At the HISS level, the La-Sc-Ga compound LaScGa₂ (No. 123) (-1% uniaxial strain along [001]) shows a calculated VBM–CBM gap of 0.00 eV.

According to N12, the magnesium cadmium oxide MgCd₂O₃ (No. 164) (+0.75% biaxial strain in the (0001) plane) has a calculated VBM–CBM gap of 0.82 eV.

At the HSE06+D3 level, bismuth sulfobromide (No. 11) (-1.6% biaxial strain in the (100) plane) shows a calculated VBM–CBM gap of 2.18 eV. In experiments on unstrained BiSBr (Pnma), the band gap is 1.95 eV (experimental value quoted from Springer Materials).

According to TPSSh, BaAg2SiS2Te2 (C2) (+2.4% biaxial strain in the (001) plane, other dimensions held) has a calculated VBM–CBM gap of 1.70 eV.